Computed values

| Compound | Space group | Method | Atomic volume [A^3/atom] | experimental value |
|---|---|---|---|---|
| NaSbI$_{4}$ | #13 | r2SCAN+rVV10 | 39.5 | - |
| Cu3TaTe4 | P-43m | r2SCAN+rVV10 | 25.7 | - |
| Al$_{5}$C$_{3}$N | #186 | DFT-r2SCAN | 11.3 | volume = 11.22 Å³/atom (diffraction) |
| Sr$_{2}$NiRh | #160 | DFT-r2SCAN | 30.8 | - |
| MnCo$_{2}$Sn$_{3}$ | #65 | DFT-r2SCAN | 17.9 | - |
| MnFe$_{6}$Ge$_{6}$ | #191 | DFT-r2SCAN | 13.6 | - |
| Th2Fe17 | R-3m | DFT-r2SCAN | 14.1 | volume = 13.95 Å³/atom (diffraction) |
| AlTiN$_{2}$ | #123 | DFT-r2SCAN | 9.0 | - |